Calculations on InAlO3 in P6_3/mmc, No. 194 with DFT (PBEsol) yield a V/N of 10.9 A^3/atom. Calculations on In2GaBN4 in Cm, No. 8 with DFT (PBE) yield an average In-site bond length (4 nearest neighbors) of 2.131 Å. With LAK, we obtain for rock-salt HfN in Fm-3m, No. 225 a V/N of 11.7 A^3/atom. As measured, HfN (Fm-3m) has a volume of 11.53 Å³/atom (diffraction). Calculations on ordered Sn0.4Ge0.6 in Cm, No. 8 (biaxially strained by +0.75% in the (001) plane) with DFT (PBEsol) yield a V/N of 27.6 A^3/atom. Calculations on hcp Ru in P63/mmc (+0.75% biaxial strain in the (0001) plane) with PET-MAD-S 1.6 (machine-learned potential) yield a lowest optical phonon frequency at Γ (imaginary shown as negative) of 186.5 cm⁻¹. Calculations on Hf5ZrN6 in P4/mmm with MACE-MPA-0 (machine-learned potential) yield a Hill shear modulus of 127.0 GPa, a Hill-averaged Young's modulus of 330.5 GPa, an elastic tensor component C11 of 436.6 GPa, an elastic tensor component C12 of 226.6 GPa, an elastic tensor component C13 of 164.2 GPa and an elastic tensor component C33 of 505.9 GPa. With WC, we obtain for Heusler AlRu2Ta (remark: without LO-TO splitting) an ω_max(Γ) of 306 cm⁻¹. With r²SCAN+rVV10, we obtain for EuBaSi4 in P-3m1, No. 164 an E_f of -0.51 eV per atom. With GFN1-xTB (tight binding), we obtain for Pb3Se2Te in C2/c, No. 15 a V/N of 27.2 A^3/atom. Calculations on SnBi2CoO6 in R3, No. 146 with DFT (PBE) yield a largest local spin magnetic moment μ_spin of 0.988 μB. With PBE+D3(BJ), we obtain for AlCuI3Br in Cm, No. 8 (0.5 GPa) (remark: doubtful) a smallest first-neighbour distance of copper of 2.663 Å. Calculations on rutile SnO2 (biaxially strained by +3.6% in the (001) plane) with PET-OMat-S+D3(BJ) (machine-learned potential) yield a V/N of 13.0 A^3/atom. In the lab, unstrained SnO2 (P42/mnm) shows a volume of 11.97 Å³/atom (diffraction).